First-principles data

formula	space group	case	observed	theory	remark	result
BaSrTi2O6	I4mm, #107	+1.2% biaxial strain in the (001) plane	-	DFT (PBEsol)	-	average volume per atom 12.4 Å³ per atom
MnNi	Amm2, #38	+2% uniaxial strain along [010]	-	optB88-vdW	-	largest local magnetic moment (spin contribution) 2.408 Bohr magnetons; E_strained − E_unstrained 1.597 meV atom⁻¹; uniaxial tensile stress (negative in compression) 1.713 GPa
Zn2SSe	P-4m2	-	-	PET-MAD-S 1.6 (machine-learned potential)	without LO-TO splitting	highest optical phonon frequency at Γ 283 cm-1
GaAlB2N4	Cm	-	-	MACE-MPA-0 (machine-learned potential)	without LO-TO splitting	highest optical phonon frequency at Γ 954 cm-1
LaCoSi2O7	Cmme, #67	-	-	PBE+U	-	magnetization M 0.00 Bohr magnetons per atom
Ag2Se	Fm-3m	+2.4% biaxial strain in the (001) plane	unstrained Ag2Se (P212121): volume = 19.80 Å³/atom (diffraction)	PBE+D3(BJ)	-	average volume per atom 21.2 Å³ per atom
wurtzite ZnS	P63mc, #186	-3% uniaxial strain along [11-20]	unstrained ZnS (P63mc): volume = 19.81 Å³/atom (diffraction)	DFT (PBEsol)	-	average volume per atom 19.0 Å³ per atom
MnCoNi4Al4	P4mm, #99	+2% biaxial strain in the (001) plane	-	DFT (PBE)	-	calculated E_gap 0.00 eV
Rb3NbO8	I-42m, #121	-	-	vdW-DF-cx	doubtful	hole effective mass (harmonic mean over directions) 4.211 m₀
demicheleite-(Br) (BiSBr)	Pnma, #62	+1.5% biaxial strain in the (100) plane	BiSBr (Pnma): a = 8.02, b = 4.01, c = 9.7 Å (diffraction, on the paper's own axes); unstrained BiSBr (Pnma): density = 6.83 g/cm³ (298 K, X-ray)	PBE+D3(BJ)	-	unit-cell parameter a 8.053 Å; b 4.115 Å; lattice parameter c 9.874 Å; calculated density 6.515 g/cc; mean NN distance 2.768 Å; shortest center-to-vertex distance in the Bi coordination polyhedron 2.625 Å
TaVWC3	Imm2, #44	-	-	MACE-MPA-0 (machine-learned potential)	-	bulk modulus B_0 334 GPa
MgZnAs2O7	C2/m, #12	C2 order with 67% unlike pairs	-	PBE+D4	doubtful: it includes the strain energy of another functional's geometry	ΔH_f -1.62 eV per atom
Mg4MnO5	R-3m	+0.8% uniaxial strain along [0001]	-	DFT (PBE)	-	mean ε_trans -0.144 %
Ba2PbSnO6	P4/mmm, #123	-	-	MACE-MPA-0 (machine-learned potential)	-	average volume per atom 15.6 Å³ per atom
Sn7ZnO8	Pmm2, #25	-1.5% biaxial strain in the (001) plane	-	PBE+D3(BJ)	-	hole effective mass (harmonic mean over directions) 1.677 m₀; E_strained − E_unstrained 4.302 meV atom⁻¹; mean biaxial stress (tension positive) -2.497 GPa
tiemannite (HgSe)	-	-1.2% biaxial strain in the (001) plane	-	Stillinger-Weber (force field)	-	E_strained − E_unstrained 1.606 meV atom⁻¹; mean biaxial stress (tension positive) -0.767 GPa